Calculated properties

r2SCAN+rVV10 predicts that LaOI in P4/nmm (remark: without LO-TO splitting) has a highest zone-center phonon of 460 cm⁻¹. r2SCAN gives Pd1 Si3 Th2 in No. 191 a phonon-limited resistivity at 300 K along the best direction in r2SCAN of 36.06 μΩ cm, a ratio of the highest to the lowest resistivity by direction in r2SCAN of 2.07, a phonon-limited resistivity at 77 K by Ziman's formula in r2SCAN of 7.41 μΩ cm, a rise of the phonon-limited resistivity with temperature at 300 K of 0.365 % per K, a Drude lifetime of the electrons at 300 K in r2SCAN of 13.0 fs and a plasma energy in r2SCAN of 2.94 eV. linear response in PBEsol predicts that Bi1 Hf1 Hg1 in No. 129 has an electron-phonon coupling λ of 0.21. r2SCAN with spin-orbit coupling predicts that Bi1 K1 Sn1 in No. 186 has a band gap by r2SCAN with spin-orbit coupling of 0.06 eV and a topological band gap by r2SCAN of 0.06 eV. PBEsol gives Pd2 Zn1 in No. 139 a magnetic moment of 0.00 μB per atom. As measured, Ga2 Mg1 (P63/mmc) has a volume of 19.01 Å³/atom (diffraction). r2SCAN predicts that Ga2 Mg1 in No. 139 has a volume of 18.3 Å³ per atom. r2SCAN predicts that Pt1 Sn1 Te1 in No. 29 has a formation energy of -0.56 eV per atom. r2SCAN+rVV10 gives LiCuTe2 in Pmm2 a magnetic moment of 0.00 μB per atom. r2SCAN, from the optical spectrum predicts that Ca1 Mg4 Pd1 in No. 51 has a plasma energy of the free electrons of 5.19 eV. r2SCAN, of the electrons alone, at long wavelengths predicts that Cl2 Hg1 Li2 S1 in No. 36 has a birefringence of 0.262 and a refractive index of 1.828. the Bethe-Salpeter equation (on r2SCAN's bands) predicts that Rb2AgTaS4 in Fddd has a total oscillator strength of the first bright exciton of 0.28 per nm³, a height of the lowest singlet exciton above the lowest triplet of 239.8 meV, a best-polarised oscillator strength of the first bright exciton of 0.8 per nm³, a binding energy of the lowest singlet exciton by the Bethe-Salpeter equation of 1.061 eV, a height of the first bright exciton above the lowest singlet of 474 meV and a separation of the lowest singlet from the first that isn't dark of 0.000 meV. G₀W₀@r2SCAN (with r2SCAN's spin-orbit coupling added) gives BaCdOS in P63mc a calculated least direct gap by G0W0 with spin-orbit coupling of 3.42 eV and a calculated excess of the least direct gap over the band gap by G0W0 with spin-orbit coupling of 0.00 eV.